Calculated properties

According to r2SCAN, V2GeN (space group P63/mmc) has an incompressibility of 159 GPa. Experimentally, Zn2Mo3O8 (P63mc) has a volume of 10.94 Å³/atom (diffraction). According to r2SCAN+U, Zn2Mo3O8 (space group P63mc) has a cell volume per atom of 11.0 Å³/atom.